Calculated properties

Within PBE0, K2NaTlI4 (#10) is found to have a calculated widest DOS gap near the Fermi level EF of 4.801 eV and a calculated E_LUMO − E_HOMO of 4.801 eV.
Within r2SCAN+rVV10, a neutral Al antisite on the Y site (next to 6 B, 12 Ni and 2 Y) in YNi3AlB (#191) (36-atom cell, μi = μi(pure element)) is found to have a defect formation enthalpy ΔHf of 1.6 eV.
Ni2AgCu3 (#123) was studied in DFT (r2SCAN), where its atomic volume equals 12 Å^3/atom.
HfTaSe2Te2 (P2/m) was studied in DFT-PBEsol, where its density of states within about 0.4 eV of the Fermi energy equals 0.431 states/eV per atom.
Within DFT (r2SCAN), V2MoS6 (#12) is found to have a density of states within about 0.2 eV of the Fermi energy of 0.365 states/eV per atom.
Within HSE06@PBE, the KSbF6(001) surface (#225) (slab thickness = 4.5 Å) is found to have a calculated energy band gap of 7.9 eV.
N substituting for O in Hf2Zr2C3O (R-3m) (1 in 4) was studied in DFT-PBEsol, where its density of states within about 0.4 eV of the Fermi energy equals 0.266 states/eV per atom.
Within DFT (r2SCAN), a neutral Ni antisite on the Si site in orthorhombic TiNiSi (24-atom cell, μi = μi(pure element)) is found to have a defect formation enthalpy ΔHf of 2.3 eV.
Within r2SCAN+rVV10, Au2Cu3 (#83) is found to have a density of states within about 0.4 eV of the Fermi energy of 0.276 states/eV per atom.
Within DFT (r2SCAN), the Ba5AgZn4(110) surface (#123) (slab thickness = 5.7 Å) is found to have an E_vac − EF of 2.4 eV.
Within SCAN, a neutral Fe-site vacancy (12-fold site) in ZrFe6P4 (#187) (33-atom cell, μi = μi(pure element)) (remark: doubtful: it includes the strain energy of another functional's geometry) is found to have a defect formation enthalpy ΔHf of 1.1 eV.
Within DFT (LDA), IrRh5Pt4 (#123) is found to have a density of states within about 0.4 eV of the Fermi energy of 1.508 states/eV per atom.
ZrRh5Al4 (P4/mmm) was studied in SevenNet-0 (machine-learned potential), where its atomic volume equals 14 Å^3/atom.
Within DFT (r2SCAN), CoPd3Si4 (#6) is found to have an a-axis lattice constant of 5.468 angstrom, a b-axis length of 3.376 angstrom and a lattice constant c of 6.023 angstrom.
the NbWGe4(100) surface (#12) (slab thickness = 12.5 Å) was studied in optB86b-vdW, where its calculated energy band gap equals 0.0 eV.
A neutral Ni-site vacancy in Rh2NiGa3 (#123) (24-atom cell, μi = μi(pure element)) was studied in DFT-PBEsol, where its defect formation enthalpy ΔHf equals 0.5 eV.
Within DFT (r2SCAN), Cl substituting for O (1-fold site) in SrFeCr2O8 (P-3) (1 in 24) is found to have a density of states within about 0.4 eV of the Fermi energy of 0.209 states/eV per atom, a spin polarisation of the electronic states near the Fermi level of -68.72 %, a total magnetization of the cell of 15 Bohr magnetons and a maximum site-projected spin moment of 3.777 Bohr magnetons.
A Bi substitutional on Si in orthorhombic Ba2SiO4 (#62) (1/4 substitution) was studied in r2SCAN+rVV10, where its total magnetization of the cell equals 1 Bohr magnetons and its maximum site-projected spin moment equals 0.333 Bohr magnetons.
Sb substituting for Cu in Ag2CuSiS4 (I-4) (1 in 4) was studied in MS-PBEl (remark: doubtful: it includes the strain energy of another functional's geometry), where its energy of substitution equals 0.5 eV.
Within r2SCAN+rVV10, Pt substituting for Ir (site 1 of 3) in Ca2Ir4InGe3 (C222) (1 in 12) is found to have a density of states within about 0.4 eV of the Fermi energy of 0.411 states/eV per atom.
Within DFT (LDA), Ca2FeO3Br (#129) (remark: not the ground state; doubtful: it includes the strain energy of another functional's geometry) is found to have a formation energy from the elements of -2.5 eV per atom.
Within r2SCAN0, a W substitutional on Al in chalcopyrite CuAlS2 (1/8 substitution) (remark: doubtful) is found to have a calculated widest DOS gap near the Fermi level EF of 2.143 eV. When undoped CuAlS2 (I-42d) is measured, the band gap is 3.5 eV (optical absorption and thermoreflectance).
The (001) surface of ZrTiO4 (P21) (15.3 Å film) was studied in DFT (r2SCAN), where its surface energy σ equals 2.6 J/m2.
Y2InP (#166) was studied in DFT (LDA), where its density of states within about 0.4 eV of the Fermi energy equals 0.526 states/eV per atom.
the PdAgSn4(101) surface (#123) (slab thickness = 3.8 Å) was studied in DFT-PBEsol (remark: doubtful), where its density of states within about 0.2 eV of the Fermi energy equals 0.556 states/eV per atom.
Within HSEsol, Ge substituting for As in BaMn2PAs (I4mm) (1 in 5) is found to have a total magnetization of the cell of 40.36 Bohr magnetons and a maximum site-projected spin moment of 3.909 Bohr magnetons.
B2NP (P-4m2) was studied in PBEsol+D3(BJ), where its direction-averaged hole mass mh (harmonic mean) equals 0.309 m_0.
Within DFT (r2SCAN), I substituting for S (site 1 of 6) in Na2In2SiS6 (Cc) (1 in 24) is found to have a total magnetization of the cell of 1 Bohr magnetons and a maximum site-projected spin moment of 0.250 Bohr magnetons.
Within hybrid DFT (HSE06), the (101) surface of BaScAs (P4/nmm) (7.9 Å film) is found to have a density of states within about 0.2 eV of the Fermi energy of 0.803 states/eV per atom.
Cu4Zn5 (#139) was studied in DFT-PBEsol, where its formation energy from the elements equals -0.1 eV per atom.
Within r2SCAN+rVV10, neutral Ar in an interstitial position in FeZnSnO4 (#74) (28 atoms/cell) is found to have a density of states within about 0.4 eV of the Fermi energy of 0.129 states/eV per atom, a spin polarisation of the electronic states near the Fermi level of -89.83 %, a total magnetization of the cell of 16.16 Bohr magnetons and a maximum site-projected spin moment of 3.563 Bohr magnetons.
CaGeO3 wollastonite (#2) was studied in r2SCAN+rVV10, where its formation energy from the elements equals -2.6 eV per atom. In experiments on it, the formation enthalpy is -1285.3 kJ/mol (triclinic, 298 K).